Computed values

crystal	symmetry	case	theory	remark	net magnetization [μB/atom]	lab value
CoPt8	I4/mmm	(110) surface, 17.5 Å film	GAM	-	0.59	-
orthorhombic AlGa5Mn6(010) surface	Cmmm, orthorhombic	17.1 Å film	hybrid DFT (HSE06)	-	1.84	-
MnVB6	Cm	-	mTASK	-	0.19	-
rhombohedral Co5FePd(11-20) surface	R3m, rhombohedral	3.8 Å film	DFT (PBEsol)	-	1.76	-
tetragonal AlCFeLa2	P4/mmm, tetragonal	-	hybrid DFT (HSE06)	-	0.50	-
IrCo3Ni	R3m	(11-20) surface, 3.8 Å film	DFT (r2SCAN)	-	1.41	-
orthorhombic GdO4Sr2(010) surface	Pbam, orthorhombic	15.1 Å film	HSEsol	-	0.86	-
DyCuSi	P63/mmc	(11-20) surface, 6.1 Å film	DFT (PBEsol)	-	1.60	-
hexagonal CoGeMn	P6_3/mmc, hexagonal	-	DFT (LDA)	-	0.90	saturation moment per atom 0.92 μB (Ni2In type, approximate)
monoclinic AlCoCu2(010) surface	C2/m, monoclinic	4.0 Å film	DFT (PBEsol)	doubtful	0.16	-
cubic F6MoNa(001) surface	Fm-3m, cubic	4.2 Å film	hybrid DFT (HSE06)	-	0.12	-
tetragonal SbSeU	P4/nmm, tetragonal	-	DFT (PBEsol)	-	0.86	saturation moment per atom 0.56 μB (5 K, spontaneous moment from easy-axis magnetisation)
Mn2Cu2N	P4/mmm	-	MS1	-	1.34	-
monoclinic Pt4S3Se7V	Cm, monoclinic	-	r2SCAN+D3(BJ)	-	0.10	-
tetragonal LiN2U(001) surface	I4_1/amd, tetragonal	13.8 Å film	DFT (LDA)	-	0.25	-
TiMn2Sb	Fm-3m	(110) surface, 4.2 Å film	vdW-DF2	doubtful	0.79	-